DFT results

compound, symmetry, case, theory, remark, calculated direct band gap [eV], observed
monoclinic K2Li3Br5, C2/m, -, r2SCAN+D4, -, 5.302, -
Cd2SSe, I41/amd, "(110) surface, 7.8 Å film", HSE06, -, 0.978, -
In2BiO5, C2/c, "(110) surface, 10.0 Å film", HSE06, "doubtful: the cells may differ in a second way, such as a distortion that only some of them made, so their differences needn't come from the stated change", 2.326, -
(010)-oriented orthorhombic RaAg2SnS4 surface, I222, 10.8 Å slab, HSE12s, -, 2.375, -
MgCd2HgTe4, P3m1, "(11-20) surface, 6.9 Å film", HSE06, -, 2.429, -
PbSeO4, P21/c, "(001) surface, 10.5 Å film", PBEsol, -, 3.342, "bulk PbSeO4 (P21/c): band gap = 4.3 eV (powder, diffuse reflectance)"
(010)-oriented orthorhombic SnGeSi surface, Imma, H-terminated 4.2 Å slab, PBEsol, -, 0.584, -
(100)-oriented orthorhombic GaB4As5 surface, Imm2, 6.9 Å slab, PBEsol+D3(BJ), -, 0.654, -
TlHF2, -, "(100) thin film, film thickness ~9 Å, plane indexed on the ordered lattice, Cl replacing the outermost F atoms", sX-LDA, -, 3.507, -
(110)-oriented tetragonal FrInO2 surface, I-42d, 11.2 Å slab, HSE06, -, 2.771, -
(010)-oriented orthorhombic BeZnTe2 surface, Pna2_1, 4.1 Å slab, HSE06, -, 3.527, -
ScCuO2, -, "(11-20) thin film, ca. 10 Å thick, outermost scandium exchanged for yttrium", HSE06, -, 2.903, -